According to PET-OMat-S (machine-learned potential), AlHf<sub>2</sub>NbO<sub>8</sub> [Cmm2] has a volume per atom of 11.7 A^3/atom. According to PET-OMAD-S (machine-learned potential), W<sub>3</sub>Mo<sub>5</sub> [C2] (-1.2% (001) biaxial strain) has a volume per atom of 15.3 A^3/atom. According to rigid-ion Morse (force field), Sr<sub>2</sub>ZrTiO<sub>6</sub> [P4/mmm] has a volume per atom of 13.3 A^3/atom. According to DFT (PBE), Rb<sub>2</sub>Sn<sub>2</sub>H<sub>5</sub>Br [P4/mmm] (2 GPa) has a volume per atom of 20.5 A^3/atom. At the DFT (PBE) level, Nb4AsP3 [C2] (+0.5% biaxial strain in the (001) plane) shows a volume per atom of 16.5 A^3/atom. According to DFT (PBE), C14 ZrFe2 [P63/mmc] (at 4.5 GPa) has a volume per atom of 14.1 A^3/atom. Experiment gives ZrFe2 (Fd-3m) at ambient pressure a volume of 14.83 Å³/atom (diffraction). At the PET-OMat-S (machine-learned potential) level, cesium hexachlororhenate(IV) [Fm-3m] shows a volume per atom of 33.2 A^3/atom. Experimentally, it has a volume of 29.96 Å³/atom (diffraction). According to DFT (PBE), TaSiC2 [P3m1] has a volume per atom of 12.4 A^3/atom. According to DFT (PBEsol), SnSiO<sub>4</sub> [I-4m2] has a volume per atom of 11.2 A^3/atom. According to DFT (PBE), baddeleyite (zirconium oxide) has a volume per atom of 12.0 A^3/atom. Experimentally, it has a volume of 11.70 Å³/atom (diffraction). According to DFT-LDA, YAl5N6 [P-3m1] has a volume per atom of 9.1 A^3/atom. At the DFT (PBE) level, SnMgSSe [Pmm2] shows a volume per atom of 24.4 A^3/atom. At the DFT (PBE) level, rock-salt YbSe [Fm-3m] (remark: doubtful) shows a volume per atom of 25.7 A^3/atom. When YbSe (Fm-3m) is measured, the volume is 26.09 Å³/atom (diffraction). According to DFT (PBEsol), CuAu-I AlInAs<sub>2</sub> (+2.4% (001) biaxial strain) has a volume per atom of 25.9 A^3/atom. At the DFT (PBE) level, Fe<sub>5</sub>NiO<sub>8</sub> [R-3m] (remark: not the ground state; doubtful) shows a volume per atom of 9.9 A^3/atom. At the r2SCAN meta-GGA level, Si<sub>6</sub>C<sub>5</sub>Ge [Pmm2] shows a volume per atom of 11.6 A^3/atom. According to DFT-LDA, ScSbSe<sub>2</sub>Te [R3m] has a volume per atom of 25.7 A^3/atom. According to r2SCAN meta-GGA, AuCu3-type YSn<sub>3</sub> [Pm-3m] (ε_[111] = -3.6%, uniaxial) has a volume per atom of 25.6 A^3/atom. According to DFT (PBE), WN [P63mc] has a volume per atom of 11.9 A^3/atom. In experiments on WN (P-6m2), the volume is 10.23 Å³/atom (diffraction). At the PBE+D3(BJ) level, 1T-hafnium disulphide [P-3m1] (remark: doubtful) shows a volume per atom of 21.5 A^3/atom. At the DFT (PBE) level, CrFeCN [P3m1] (-0.8% (0001) biaxial strain) shows a volume per atom of 9.6 A^3/atom. At the MACE-MPA-0 (machine-learned potential) level, KAlSTe [Pmm2] shows a volume per atom of 32.6 A^3/atom. According to PET-MAD-S 1.6 (machine-learned potential), Pb2CdSeTe2 [I4mm] (+1% biaxial strain in the (001) plane) has a volume per atom of 31.5 A^3/atom. According to DFT (PBE), ZnIn<sub>2</sub>SnO<sub>6</sub> [P-6m2] (15 GPa) has a volume per atom of 12.1 A^3/atom. According to DFT (PBEsol), CuGaS2 [R-3m] (-3% biaxial strain in the (0001) plane) has a volume per atom of 14.7 A^3/atom. As measured, unstrained CuGaS2 (I-42d) has a volume of 18.72 Å³/atom (diffraction). According to DFT (PBE), Cs4Sb3Br3 [Cm] has a volume per atom of 48.5 A^3/atom. At the DFT (PBE) level, MnCoNi<sub>4</sub>Al<sub>4</sub> [P4mm] shows a volume per atom of 12.1 A^3/atom. According to MACE-MPA-0 (machine-learned potential), Ni3Ag3Sn2 [Pmm2] (+0.8% uniaxial strain along [001]) has a volume per atom of 16.1 A^3/atom. At the DFT (PBE) level, LaAg<sub>2</sub> [P6/mmm] shows a volume per atom of 25.3 A^3/atom. At the MACE-MPA-0 (machine-learned potential) level, BaTl2 [P63/mmc] (+1% biaxial strain in the (0001) plane) shows a volume per atom of 35.7 A^3/atom. According to WC, hexagonal nickel(II) selenide has a volume per atom of 15.2 A^3/atom. Experimentally, it has a volume of 15.55 Å³/atom (diffraction). At the r2SCAN meta-GGA level, lead scandium tantalum oxide [Amm2] shows a volume per atom of 13.8 A^3/atom.